First-principles data

According to r2SCAN, BGe2As [I-42d] has an orientationally averaged effective hole mass (harmonic average) of 0.181 m_e.
According to rVV10, the vanadium telluride VTe₂ [P3̄m1, trigonal] has a cell volume per atom of 26.6 Å^3/atom. Measurements on VTe2 (C2/m) find a volume of 24.47 Å³/atom (diffraction).
At the PET-OMat-S (machine-learned potential) level, TaRh₂Ni intermetallic [Amm2, orthorhombic] shows a cell volume per atom of 14.0 Å^3/atom.
According to MS2, the zirconium copper phosphide Zr₂CuP₂ [P6₃/mmc, hexagonal] has a DOS near E_F (about ±0.4 eV) of 0.448 states/eV per atom.
At the r2SCAN level, IrCo2Ni2 [P4/n] (2 + 2 superlattice) shows a net spin moment of 1.19 μ_B/atom.
At the r²SCAN-L level, YSeS [Pmmn, orthorhombic] ((2,2) superlattice) shows a theoretical E_g of 0.66 eV.
According to rev-vdW-DF2, the molybdenum arsenide MoAs₂ [C2/m, monoclinic] (remark: doubtful: it includes the strain energy of another functional's geometry) has an enthalpy of formation of -0.19 eV/atom.
According to HSE06, ordered AlSb₀.₅As₀.₅ [P4̄2₁m, tetragonal] ((2,2) superlattice) has a cell volume per atom of 27.2 Å^3/atom.
At the HSE06 level, BaCo₃Pb₂ intermetallic [P6/mmm, hexagonal] (remark: doubtful: the cell isn't fully relaxed) shows an incompressibility of 56 GPa.
At the LDA level, the rubidium zirconium iodide Rb₂ZrI₆ [Fm3̄m, cubic] shows a cell volume per atom of 37.5 Å^3/atom.
At the HISS level, A15 Ta₃Au shows a DOS near E_F (about ±0.4 eV) of 0.808 states/eV per atom.
At the HSE06 level, Sr2Mg2BiSb [P4/nmm] (2 + 2 superlattice) shows a theoretical E_g of 0.00 eV.
According to r2SCAN, GeSe₂ [P4₂/nmc, tetragonal] (remark: doubtful: it includes the strain energy of another functional's geometry) has an enthalpy of formation of -0.27 eV/atom. When GeSe2 (P21/c) is measured, the formation enthalpy is -0.353 eV per atom (by combustion calorimetry in fluorine).
According to PET-OMAD-S (machine-learned potential), LiMgYAg intermetallic [Pmm2, orthorhombic] ((4,4) superlattice) has an enthalpy of formation of -0.13 eV/atom.
At the HSE06 level, the cesium potassium gold arsenide CsK₂Au₃As₂ [R3̄m, rhombohedral] shows an enthalpy of formation of -0.56 eV/atom.
At the LDA level, IrPtAl₂ intermetallic [Fm3̄m, cubic] ((1,1) superlattice) (remark: doubtful: it includes the strain energy of another functional's geometry) shows an enthalpy of formation of -0.91 eV/atom.
At the r2SCAN level, CaMgGeSiN₄ [I4̄, tetragonal] ((1,1) superlattice) (remark: doubtful) shows an orientationally averaged effective hole mass (harmonic average) of 1.363 m_e.
At the r2SCAN level, CuAgCd10 [P4/mmm] (2 + 2 superlattice) shows a cell volume per atom of 20.3 Å^3/atom.
According to PBEsol, the barium strontium copper silicide BaSrCu₂Si₄ [Amm2, orthorhombic] ((1,1) superlattice) has a DOS near E_F (about ±0.4 eV) of 0.389 states/eV per atom.
At the r2SCAN level, Ru₂Co₂Cu₂AlGa [P4mm, tetragonal] ((1,1) superlattice) (remark: doubtful) shows an enthalpy of formation of -0.01 eV/atom.
At the WC level, LaYMgGa intermetallic [P4mm, tetragonal] (remark: doubtful: it includes the strain energy of another functional's geometry) shows an enthalpy of formation of -0.34 eV/atom.
At the r2SCAN level, In4P2AsSb [I-4] shows a cell volume per atom of 28.6 Å^3/atom.
According to r2SCAN, the barium strontium nickel sulfide BaSrNi₂S₆ [P6̄m2, hexagonal] ((1,1) superlattice) has a cell volume per atom of 21.0 Å^3/atom.
At the r²SCAN+D3(BJ) level, an atomically thin sheet of ordered AgBr₀.₅I₀.₅ shows a theoretical lowest direct band-gap energy E_dir of 2.075 eV.
According to OFR2, the titanium tin nitride Ti₃SnN [Cmcm, orthorhombic] has a theoretical E_g of 0.00 eV.
According to vdW-DF-cx, YCu₄In intermetallic [F4̄3m, cubic] (remark: doubtful: it includes the strain energy of another functional's geometry) has an enthalpy of formation of -0.32 eV/atom.
At the HSE06+D3 level, a sheet of LaFI2 shows an IP of 7.17 eV.
According to r²SCAN+D4, the cesium gold copper telluride Cs₂AuCuTe₂ [C2/m, monoclinic] has a cell volume per atom of 42.8 Å^3/atom.
According to rVV10, HfLi₂AgAuHg [Pm, monoclinic] ((1,1) superlattice) has a theoretical E_g of 0.00 eV.
According to PBEsol, Ba₂Sr₂AgAuO₄F₂ [C2/m, monoclinic] ((4,4) superlattice) has an enthalpy of formation of -2.34 eV/atom.
According to r2SCAN, SrSbO₂Br [P2₁/m, monoclinic] has a CBM effective mass of 0.94 m_e.
According to HSE06, TaMoRhCu₅ intermetallic [Cm, monoclinic] ((2,2) superlattice) (remark: doubtful: it includes the strain energy of another functional's geometry) has an enthalpy of formation of 0.20 eV/atom.